r²SCAN+rVV10 run on Ca1 Lu2 Te4 (R-3m) finished: formation enthalpy = -1.60 eV per atom
r2SCAN run on Lu1 Pd2 Sc1 (Fm-3m) finished: formation enthalpy = -0.92 eV per atom
r²SCAN+rVV10 run on Bi8 Pb1 Te24 Y7 (R3m) finished: formation enthalpy = -0.84 eV per atom
r²SCAN+rVV10 run on Sb1 Se3 Ta5 (Cm) finished: formation enthalpy = -0.49 eV per atom
r2SCAN run on Ba3 Ni1 O5 (I4/mcm) finished: formation enthalpy = -2.24 eV per atom
r2SCAN run on Gd2 Ge1 O5 (P2_1/c) finished: formation enthalpy = -3.09 eV per atom
HSE06 run on Al1 Cu1 S4 Zn2 (Pmn2_1) finished: formation enthalpy = -0.98 eV per atom
r2SCAN run on Ca3TaSi2B3O14 (P321) finished: formation enthalpy = -3.02 eV per atom
r²SCAN+U run on Fe2 O12 Se4 Zn1 (Pc) finished: formation enthalpy = -1.21 eV per atom
LDA run on nickel bismuthide (NiBi) (Cmcm) finished: formation enthalpy = 0.02 eV per atom [measured: NiBi (P63/mmc): formation enthalpy = -7.41 kJ/mol (at 298 K, by solution calorimetry)]
r2SCAN run on LiNbO3-type LiReO3 finished: formation enthalpy = -1.87 eV per atom
r2SCAN run on I3 K1 P2 Sr4 (Immm) finished: formation enthalpy = -1.62 eV per atom
r2SCAN run on Ca3Cu12NiO16 (Fmm2) finished: formation enthalpy = -1.21 eV per atom
r2SCAN run on Hf2RhPdSnAs (R3m) finished: formation enthalpy = -0.89 eV per atom
r2SCAN run on Be2 Si2 Y1 Zr1 (P-3m1) finished: formation enthalpy = -0.74 eV per atom
r2SCAN run on Ni1 P6 Rh1 (C2/m) finished: formation enthalpy = -0.47 eV per atom
r2SCAN run on C3 Li4 N2 (P4/mmm) finished: formation enthalpy = -0.42 eV per atom
r2SCAN run on B2 La1 O6 Y1 (Pmn2_1) finished: formation enthalpy = -3.32 eV per atom
r2SCAN run on Ga6 Re5 Si6 W1 (Pmm2) finished: formation enthalpy = -0.28 eV per atom
r2SCAN run on ZnBeSi2N4 (Pc) finished: formation enthalpy = -1.14 eV per atom
r2SCAN run on MnCo5Pt4 (Cmcm) finished: formation enthalpy = -0.19 eV per atom
HSE06 run on Mg2 S2 Se1 Zn1 (Cmc2_1) finished: formation enthalpy = -1.32 eV per atom
r²SCAN+U+rVV10 run on CuMg(OH)4 (C2/c) finished: formation enthalpy = -1.42 eV per atom
r2SCAN run on TiNi5Pt5ZnAl8 (I-4m2) finished: formation enthalpy = -0.81 eV per atom